Computed values

With PET-MAD-S 1.6 (machine-learned potential), we obtain for orthorhombic intermetallic Ba4AlSn3 in #25 (remark: without LO-TO splitting) a highest optical phonon frequency at Γ of 198 1/cm.

With DFT-LDA, we obtain for hexagonal titanium niobium carbide TiNbC2 in #186 a ΔHf of -0.23 eV per atom.

Calculations on Ca2PbSnF8 in P4mm with PBE+D3(BJ) yield a calculated lowest direct bandgap of 3.359 eV.

With GFN1-xTB (tight binding), we obtain for monoclinic indium gallium nitride In3GaN4 in #6 a V/N of 16.1 Å³ per atom.

Experimentally, unstrained O2Zr (P21/c) has a volume of 11.72 Å³/atom (diffraction). Calculations on anatase-type O2Zr (+2% biaxial strain in the (001) plane) with rigid-ion Morse (force field) yield a V/N of 14.6 Å³ per atom.

Experiment gives Cd0.5Zn0.5S0.5Se0.5 (wurtzite, P63mc) a band gap of 2.43 eV (film, 300 K, optical transmission). Calculations on trigonal CdSSeZn in #156 (+1% biaxial strain in the (0001) plane) with DFT (PBE) yield a calculated energy band gap of 0.63 eV.

With GFN1-xTB (tight binding), we obtain for In2GaAs3 in P3m1 a V/N of 26.1 Å³ per atom.

With DFT (r2SCAN), we obtain for trigonal hafnium zirconium niobium nitride HfZrNbN3 in #156 (+2.4% biaxial strain in the (0001) plane, other dimensions held) an avg. NN distance rNN of 2.260 Å, a shortest Hf–neighbor distance in the first coordination shell of 2.236 Å and a largest Hf–ligand distance in the first coordination shell of 2.291 Å.

Calculations on trigonal Al4BInN6 in #156 with PET-OMat-S (machine-learned potential) yield a V/N of 10.7 Å³ per atom.

Calculations on orthorhombic gallium aluminum antimonide Ga6AlSb7 in #44 (+1% biaxial strain in the (001) plane) with DFT (PBEsol) yield an elastic strain energy of 1.371 meV atom⁻¹ and a half-trace of the in-plane stress tensor (compression negative) of 0.807 GPa.

With r²SCAN+D3(BJ), we obtain for orthorhombic I2MoP2W in #26 (+1% uniaxial strain along [001]) a calculated energy band gap of 0.00 eV.

Experiment gives unstrained NiSb (P63/mmc) a volume of 17.22 Å³/atom (diffraction). With DFT (PBEsol), we obtain for breithauptite (NiSb) in #194 (+2% uniaxial strain along [0001]) a V/N of 17.0 Å³ per atom.

With DFT (PBEsol), we obtain for tetragonal I2Li4Se2Sr in #123 (+4.5% shear strain between [001] and [100]) an avg. NN distance rNN of 2.675 Å, a shortest Se–neighbor distance in the first coordination shell of 2.472 Å and a largest Se–ligand distance in the first coordination shell of 2.477 Å.

Calculations on trigonal CTi2 in #166 with DFT (PBE) yield a V/N of 13.3 Å³ per atom.

In the lab, unstrained Bi2S3 (Pnma) shows a volume of 25.11 Å³/atom (diffraction). Calculations on Bi2S3 in R-3m (+0.75% biaxial strain in the (0001) plane) with r²SCAN+D4 yield a V/N of 26.5 Å³ per atom.

With SevenNet-0 (machine-learned potential), we obtain for a sheet of BiTeCl (-0.8% uniaxial strain along a shortest lattice vector) (remark: without LO-TO splitting) a highest optical phonon frequency at Γ of 174 1/cm.

With DFT (PBE), we obtain for HFeSe2 in Pnnm (+1% biaxial strain in the (001) plane) a V/N of 14.5 Å³ per atom.

With DFT-LDA, we obtain for orthorhombic CGe3Si2 in #44 (+1.5% uniaxial strain along [001]) a N(E) within ~0.2 eV of EF of 0.070 states/eV per atom, an elastic strain energy of 1.610 meV atom⁻¹ and a uniaxial stress σ (positive in tension) of 1.991 GPa.

With SevenNet-0 (machine-learned potential), we obtain for monoclinic F3N3Y4 in #10 a ΔHf of -2.43 eV per atom.

Calculations on trigonal titanium tungsten molybdenum sulfide Ti2WMoS8 in #156 (+3.6% shear strain between [1-100] and [11-20]) with LAK yield a N(E) within ~0.4 eV of EF of 0.132 states/eV per atom.

With PBE+D3(BJ), we obtain for monoclinic MoNbSe2Te2 in #6 a N(E) within ~0.4 eV of EF of 0.428 states/eV per atom.

Calculations on cubic O4SiZr in #216 (-1.5% biaxial strain in the (110) plane) with GW (G0W0 from PBEsol) yield a calculated lowest direct bandgap of 7.153 eV.

With DFT (r2SCAN), we obtain for rhombohedral lead bismuth hafnium oxide PbBi2HfO6 in #155 (at 6 GPa) a hole effective mass mh* harmonically averaged over directions of 0.680 m0.

Calculations on Cd2Zn5O7 in R3m with MACE-MPA-0 (machine-learned potential) yield a lowest zone-centre optic mode frequency (negative when imaginary) of 28.64 1/cm.

With SevenNet-0 (machine-learned potential), we obtain for cubic intermetallic MgAg4Sn in #216 a ΔHf of -0.05 eV per atom.

With PET-OMat-S (machine-learned potential), we obtain for rhombohedral iron nickel silicide FeNiSi4 in #166 a bulk modulus B of 144 GPa.

With DFT (PBE), we obtain for rhombohedral lithium gallium aluminum germanide Li2GaAlGe2 in #160 a V/N of 18.4 Å³ per atom.

With DFT (PBE), we obtain for hexagonal BaSe3V a magnetization M of 0.17 μ_B/atom.

Calculations on hexagonal O8Pb6Si in #186 (on the lattice of Sn6SiO8) with DFT (PBEsol) yield a calculated lowest direct bandgap of 1.954 eV.

In the lab, Bi (R-3m) shows a volume of 35.38 Å³/atom (diffraction). Calculations on simple cubic Bi with DFT-LDA yield a V/N of 33.1 Å³ per atom.

With DFT (PBE), we obtain for eta carbide (CFe2) (no spin) a N(E) within ~0.2 eV of EF of 1.783 states/eV per atom.

With rev-vdW-DF2, we obtain for hcp Pd in #194 (+2.25% shear strain between [1-100] and [0001]) a N(E) within ~0.2 eV of EF of 2.375 states/eV per atom, a ⟨vF⟩ of 2.245 10⁵ m/s, an elastic strain energy of 0.714 meV atom⁻¹ and a τ_shear of 0.662 GPa.